| crystal | space group | case | functional | remark | work function Φ [eV] | experiment |
|---|---|---|---|---|---|---|
| dicalcium stannide | Pnma | (001) facet, film 4.8 angstroms in thickness | r2SCAN | - | 2.45 | - |
| ordered Zr0.5Hf0.5C | R-3m | (10-10) facet, film 4.7 angstroms in thickness | LDA | - | 4.13 | - |
| C1 N3 Nb2 V2 | Cm | (010) facet, film 6.1 angstroms in thickness | r2SCAN | - | 3.76 | - |
| CoSi2 | P4/mmm | (110) surface, 7.6 Å film | PBEsol | - | 4.79 | CoSi2 (Fm-3m): work function = 4.62 eV (polycrystal) |
| hexagonal niobium diboride | - | (11-20) facet, film 6.2 angstroms in thickness | PBEsol | - | 4.86 | NbB2 (P6/mmm): work function = 3.65 eV (probably effective work function, type uncertain, thermionic emission) |
| HfNbO4 | Pmmn | (100) surface, 5.4 Å film | r²SCAN+SOC | - | 3.31 | - |
| WGeSi | Cm | (010) surface, 9.2 Å film | LDA | - | 4.66 | - |
| Td-tungsten ditelluride | - | ultrathin sheet, 1 ML | LDA | - | 4.74 | WTe2 (Pmn21): work function = 4.9 eV ((001) face, laser ARPES) |
| Ge3 La1 Rh1 | I4mm | (100) facet, film 8.8 angstroms in thickness | r2SCAN | - | 4.11 | - |
| tetragonal Ba122 | I4/mmm | (100) facet, film 5.9 angstroms in thickness | RPBE | doubtful | 3.14 | BaFe2As2 (122-type iron arsenide, I4/mmm): work function = 1.8 eV ((001) face, photoemission spectroscopy) |
| Co1 Fe1 | P-6m2 | (11-20) facet, film 6.1 angstroms in thickness | LDA | doubtful | 4.30 | - |
| TaAs | I41md | (100) surface, 5.2 Å film | HSE06 | - | 4.69 | - |